Simulation summary

We ran DFT-PBE on C1 O3 Sr1 (space group Pnma, orthorhombic) and found that its density is 3.30 g/cm³, its energy above competing phases is 32 meV/atom and its cohesive energy is 6.03 eV/atom. Experimentally, C1 O3 Sr1 (Pnma) has a density of 3.7 g/cm³ (strontianite). When rutile VO2 (space group P42/mnm) is calculated with r²SCAN+U, the spin polarisation of a current along its best direction is 0.0 %, the largest altermagnetic splitting is 0.00 eV, the mean altermagnetic splitting is 0.000 eV and the lead of the best altermagnetic order over the best other is -24.7 meV per magnetic atom. When Ba1 Ca1 O5 Tm2 (space group Cmcm, orthorhombic) is calculated with DFT-PBE, the energy of formation is -3.2 eV per atom. When B1 F4 Li1 (space group Cmcm, orthorhombic) is calculated with DFT-PBE, the net moment is 0.0 μB per atom. When Fe1 O2 (space group I$\bar{4}$2d, tetragonal) is calculated with DFT-r2SCAN, the largest atomic moment is 2.62 μB, the magnetisation is 0.00 T, the size of the spin polarisation at Fermi level is 0.0 % and the lead of parallel spins over the best other order is -259 meV per magnetic atom. When Cd1 In1 Li2 Rh1 (space group R$\bar{3}$m, rhombohedral) is calculated with DFT-r2SCAN, the density is 6.82 g/cm³, the energy above competing phases is 34 meV/atom, the cohesive energy is 2.76 eV/atom and the states at Fermi level is 0.29 per eV per atom. We ran r²SCAN+U on MnO2 (space group P-3) (remark: the magnetic order is undecided) and found that its largest atomic moment is 2.86 μB, its magnetisation is 1.19 T and its lead of parallel spins over the best other order is 0.3 meV per magnetic atom. Measurements on MnO2 (P42/mnm) find an ordered moment of 2.34 μB (for Mn). When K1 N2 O6 Rb1 (space group R3m, rhombohedral) is calculated with DFT-r2SCAN, the energy of formation is -1.1 eV per atom. We ran r²SCAN+U on epsilon-Fe$_2$O$_3$ and found that its density is 4.97 g/cm³. In experiments on Fe2O3 (hematite, R-3c), the density is 5.12 g/cm³. We ran r²SCAN+U on Cr1 Li2 Mo1 O4 (space group R$\bar{3}$m, rhombohedral) and found that its volume is 9 Å³ per atom. When As4 Ca1 Co4 Sr1 (space group P4/mmm, tetragonal) is calculated with DFT-r2SCAN, the largest atomic moment is 0.80 μB, the magnetisation is 0.21 T, the size of the spin polarisation at Fermi level is 18 % and the lead of parallel spins over the best other order is 2 meV per magnetic atom. We ran DFT-PBE on Ag1 Te1 (space group Cmcm, orthorhombic) and found that its density is 6.67 g/cm³, its energy above competing phases is 67 meV/atom, its cohesive energy is 2.45 eV/atom and its states at Fermi level is 0.53 per eV per atom. In experiments on Ag1 Te1 (empressite, Pnma), the density is 7.51 g/cm³ (natural massive mineral). When Be4 Ni3 (space group R$\bar{3}$, rhombohedral) is calculated with DFT-r2SCAN, the density is 5.84 g/cm³, the energy above competing phases is 24 meV/atom, the cohesive energy is 4.56 eV/atom and the states at Fermi level is 0.38 per eV per atom. When Mg2 N3 Nb1 (space group Cc, monoclinic) is calculated with DFT-r2SCAN, the net moment is 0.0 μB per atom. When YNiO3 (space group Pm-3m) is calculated with PBE+U, the volume is 11 Å³ per atom. We ran DFT-HSE06 on K2PbF6 (space group P-3m1) and found that its theoretical band gap is 5.5 eV. When KOsO4 (space group I-4) is calculated with DFT-r2SCAN, the volume is 17 Å³ per atom. When CuReO4 (space group C2/c) is calculated with DFT-r2SCAN, the net moment is 0.0 μB per atom. When LuZrNS2 (space group P4/nmm) is calculated with DFT-HSE06, the net moment is 0.0 μB per atom. When K1 O3 Se1 Tl1 (space group P$\bar{3}$, trigonal) is calculated with DFT-r2SCAN, the energy of formation is -1.2 eV per atom. We ran DFT-HSE06 on Ba1 Co2 O4 (space group Cmc2$_1$, orthorhombic) and found that its largest atomic moment is 2.82 μB, its magnetisation is 0.00 T and its lead of parallel spins over the best other order is -223 meV per magnetic atom. We ran DFT-r2SCAN on Al1 F6 Li1 Sr1 (space group P6$_3$22, hexagonal) and found that its volume is 13 Å³ per atom. We ran PBEsol+DMFT at 600 K with a fixed double counting, paramagnetic on Heusler Co$_2$HfSn (double counting: fixed, kelvin: 600) and found that its paramagnet's gap by DMFT is 0.0 eV, its mass enhancement by DMFT is 2.1, its electronic heat capacity coefficient γ by DMFT, per formula unit is 24.4 mJ/(mol K²), its paramagnet's largest lasting local moment along one axis by DMFT is 0.5 μB and its largest instantaneous local moment along one axis by DMFT is 1.44 μB. When Bi1 Li3 (space group R$\bar{3}$m, rhombohedral) is calculated with DFT-r2SCAN, the volume is 19 Å³ per atom.